At the LDA level, MnNi5 (space group P-62m) (-2.25% biaxial strain in the (0001) plane) shows a DOS near EF (about ±0.2 eV) of 1.486 states/eV per atom, a spin polarization near the Fermi level of -3.26 % and a largest single-site spin moment (m_max) of 2.401 μB.
At the HSE06 level, Co3Ag3Sn2 (space group P-4m2) shows a net magnetic moment μ of 0.65 μB per atom.
At the HSE06 level, ScGa2N3 (space group Amm2) shows a mass per unit volume of 5.311 g/cm3, a mean nearest-neighbor separation of 1.981 Å, an a of 4.532 Å, a b lattice parameter of 3.442 Å, a cell length c of 18.15 Å and a mean Ga-site bond distance (CN = 5) of 2.096 Å.
According to PBEsol, Ga2Al2AsSb3 (space group C2) has an atomic volume of 27.3 A^3/atom.
According to HSE06+BSE, C3H6O (space group P21/c) (at 1.5 GPa) has an exciton binding energy (lowest direct state) of 3.099 eV and an excitation energy of the lowest-lying bright excitonic state of 4.017 eV.
According to r2SCAN, Sr6CTeCl6 (space group P4/mmm) (on the lattice of Ca6CTeCl6) has a reflectivity at 589 nm of 10.32 %, a 589 nm refractive index of 1.793, an extinction coefficient k at 589 nm of 0.443, a 193 nm refractive index of 2.103 and an extinction coefficient k at 193 nm of 0.548.
At the PBEsol level, Ga3PAs2 (space group P-3m1) shows an atomic volume of 17.9 A^3/atom.
According to r2SCAN, La2YScO6 (space group P2_1/c) (+0.8% biaxial strain in the (001) plane) has an atomic volume of 14.4 A^3/atom.
According to GLLB-SC, Sn5SiN8 (space group R-3m) (on the lattice of Sn5GeN8) has a hole effective mass mh* harmonically averaged over directions of 0.949 m0.
At the HSEsol level, GeTiO3 (space group P4mm) (at 12 GPa) shows a computed smallest valence-to-conduction band gap at the same k-point of 3.534 eV and a hole effective mass mh* harmonically averaged over directions of 0.512 m0.
At the r2SCAN+D4 level, In3GaP2Bi2 (space group Amm2) (on the lattice of In3GaP2Sb2) shows a DOS near EF (about ±0.2 eV) of 0.042 states/eV per atom.
According to r2SCAN, KPrS2 (space group R-3m) (+0.8% biaxial strain in the (0001) plane) (remark: doubtful: the cells may be in different spin or electronic states, so their differences needn't come from the stated change) has a DOS near EF (about ±0.2 eV) of 2.117 states/eV per atom and a Fermi velocity averaged over the Fermi surface of 0.432 10⁵ m/s.
According to SevenNet-l3i5 (machine-learned potential), BaIrGeO6 (space group P312) has an enthalpy of formation of -1.55 eV per atom.
According to r2SCAN, Ba2Ir2Al7Ga (space group P2/m) has an atomic volume of 21.6 A^3/atom.
At the HSE06 level, ScInSe3 (space group P2/m) shows a computed band gap Eg of 0.92 eV.
At the PBEsol level, NaHoO2 (space group R-3m) shows a largest single-site spin moment (m_max) of 3.848 μB.
According to WC, VMo2 (space group P-3m1) (remark: doubtful: it includes the strain energy of another functional's geometry) has a ΔE (vs. I4/mmm phase) of 14.16 meV atom⁻¹.
At the optB88-vdW level, PdHF6 (space group C2/m) (-0.75% biaxial strain in the (001) plane) shows a total energy per atom referenced to zero strain of 0.274 meV atom⁻¹ and an avg. in-plane stress (+ = tension) of -0.413 GPa.
According to HISS, ZrB12 (zirconium dodecaboride) (space group Fm-3m) (remark: without LO-TO splitting) has a highest Γ-point phonon frequency of 1158 1/cm. As measured, ZrB12 (Fm-3m) has a highest zone-centre phonon of 1090 cm⁻¹ (single crystal, polarised Raman scattering).
At the HSE06+D3(BJ) level, Hf3TiS4Se4 (space group P-3m1) (remark: doubtful: it includes the strain energy of another functional's geometry) shows an enthalpy of formation of -1.62 eV per atom.
At the DD-r2SCANH level, YGaCl6 (space group R-3) shows a computed smallest valence-to-conduction band gap at the same k-point of 5.805 eV.
According to SOGGA, V2Co4PtGeSi4 (space group I4mm) (at 10 GPa) has a net magnetic moment μ of 0.17 μB per atom.
According to r2SCAN, KAsHf2O6 (space group Amm2) has a mass per unit volume of 6.848 g/cm3, a mean nearest-neighbor separation of 2.043 Å, an a of 8.129 Å, a b lattice parameter of 5.691 Å, a cell length c of 5.943 Å and a mean As-site bond distance (CN = 5) of 2.141 Å.
At the DD-r2SCANH level, GeF4 (space group I-43m) (at 2 GPa) shows a computed smallest valence-to-conduction band gap at the same k-point of 12.37 eV and a median energy of optical transitions of 21.16 eV.